DFT results

r²SCAN gives Ti<sub>2</sub>HfSr<sub>3</sub>O<sub>9</sub> (space group No. 164) a volume of 12.6 Å³/atom.
WC gives simple cubic elemental bismuth a density of states within about 0.2 eV of the Fermi level of 0.536 states/eV per atom and a mean Fermi velocity of 17.15 10⁵ m/s.
PET-OMAD-S (machine-learned potential) predicts that Ba<sub>2</sub>SbI (space group No. 123) (+0.8% (001) biaxial strain) (remark: without LO-TO splitting) has a highest zone-center phonon frequency of 111 cm-1.
LDA gives B<sub>2</sub>NP (space group No. 160) a volume of 8.5 Å³/atom.
PBE+D3(BJ) gives HgF2 (space group P42/mnm) (remark: doubtful) a calculated band gap of 1.43 eV.
GGA-PBE predicts that a sheet of GaTe has an ionization energy of 5.08 eV.
GGA-PBE gives Cu<sub>3</sub>BrI<sub>2</sub> (space group No. 9) a formation energy of -0.27 eV/atom.
LDA predicts that TiHfPb<sub>2</sub>O<sub>6</sub> (space group No. 225) has a volume of 12.6 Å³/atom.
optB88-vdW gives CaSrPI (space group No. 25) a formation energy of -1.32 eV/atom.
GGA-PBE predicts that Ti<sub>4</sub>MoZr<sub>3</sub>Si<sub>8</sub> (space group No. 25) has a volume of 16.2 Å³/atom.
GGA-PBE predicts that VTaO<sub>5</sub> (space group No. 6) has a volume of 12.9 Å³/atom. Experimentally, VTaO5 (Pnma) has a volume of 16.19 Å³/atom (diffraction).
GGA-PBEsol gives Nb<sub>2</sub>CN (space group No. 166) a density of states within about 0.2 eV of the Fermi level of 0.315 states/eV per atom and a mean Fermi velocity of 7.257 10⁵ m/s.